First-principles data

HfSnPtS6 (P-31c)
functional: HSE06
calculated band gap: 2.26 eV

Bi2O2Se (I4/mmm), uniaxial [100] strain of -1.6%
functional: HSE06
calculated band gap: 1.12 eV

Nb4ZrC4 (I4/m), on the lattice of Hf4ZrC4
functional: PBEsol+DMFT
calculated band gap: 0.00 eV

TaC2 (P6/mmm)
functional: vdW-DF-C09
calculated band gap: 0.00 eV

Ag2HgGeSe2Te2 (C2)
functional: HSE06
calculated band gap: 0.70 eV

Pd3Pt3Al8 (P2/m)
functional: r2SCAN
calculated band gap: 0.00 eV

Ca2TiSnO6 (Fm-3m)
functional: HSEsol
calculated band gap: 4.86 eV

LaTlSeTe (P-6m2), on the lattice of YTlSeTe
functional: HSE06
calculated band gap: 1.41 eV

C22H32Se4 (P-1), in the C22H32S4 lattice
functional: HSE06+D3(BJ)
calculated band gap: 2.25 eV

CdCr2VO6 (R3), uniaxial [11-20] strain of +1%
functional: r2SCAN
remark: doubtful: the cells may differ in a second way, such as a distortion that only some of them made, so their differences needn't come from the stated change
calculated band gap: 0.41 eV

PtHgF6 (R-3), -1.6% uniaxial strain along [0001]
functional: HSE06
calculated band gap: 3.68 eV

monoclinic SrAl2O4, (010) plane strained biaxially by -1.5%, remaining dimensions unchanged
functional: HSE06
calculated band gap: 6.13 eV
observed: unstrained SrAl2O4 (P21): optical gap = 6.5 eV (onset of fundamental absorption in VUV spectra)

Fe6In2SnSb (P-6m2), AFM, alternating (11-20) planes
functional: r2SCAN
calculated band gap: 0.00 eV

GeTiSe3 (R-3), at 4.5 GPa
functional: sX-LDA
remark: doubtful: a missing or small moment may come from starting with too little spin, or none
calculated band gap: 0.00 eV

Ga2Al2B3As7 (R3m)
functional: PBEsol
remark: doubtful: the gap is so narrow that the bands may be crossed or inverted
calculated band gap: 0.09 eV

LiCa2AgCl6 (R3), under biaxial strain of -1% in the (0001) plane
functional: r2SCANh
calculated band gap: 5.12 eV

Mg2Ge3 (C2/m)
functional: mTASK
calculated band gap: 0.00 eV

AgPt2CoAl4 (Cmmm)
functional: SG4
calculated band gap: 0.00 eV

ZnO (R3m)
functional: r2SCAN
calculated band gap: 1.17 eV
observed: ZnO (P63mc): band gap = 3.2 eV (300 K)

HfZrTaSe6 (P3m1), under biaxial strain of +0.5% in the (0001) plane
functional: HSE06+D3(BJ)
calculated band gap: 0.00 eV

Ti4NbW3Cu4 (P-1), under an applied pressure of 2.5 GPa
functional: HSE06
calculated band gap: 0.00 eV

Cu4CdHgI8 (Amm2)
functional: HSE06
calculated band gap: 2.06 eV

Ca2SiTe4 (P2_1/m)
functional: M06
calculated band gap: 1.77 eV

Na2CdPbO4 (P2/m)
functional: TPSSh
calculated band gap: 1.50 eV

Ti2S3Te (P3m1), at 2 GPa
functional: HSE12s
calculated band gap: 0.00 eV

BeAg2SnSe4 (I-4)
functional: r2SCAN
calculated band gap: 0.85 eV

Ti4MoCo (Cmmm)
functional: HISS+SOC
calculated band gap: 0.00 eV

Ti4AlN3 (P6_3/mmc), under biaxial strain of +2% in the (10-10) plane
functional: r2SCAN
calculated band gap: 0.00 eV
observed: unstrained Ti4AlN3 (P63/mmc): band gap = 0 eV (a metal, no gap)

NiAg5In4 (C2/m), (001) plane strained biaxially by +2.4%, remaining dimensions unchanged
functional: HSEsol
calculated band gap: 0.00 eV

Cd3Zn2STe4 (Cm)
functional: HSE12s
calculated band gap: 1.67 eV

A15 Cr3Rh (Pm-3n)
functional: r2SCAN-L
calculated band gap: 0.00 eV
observed: band gap = 0 eV (A15, a metal, no gap)

Co2NiSi2 (R3m)
functional: HSE06
calculated band gap: 0.00 eV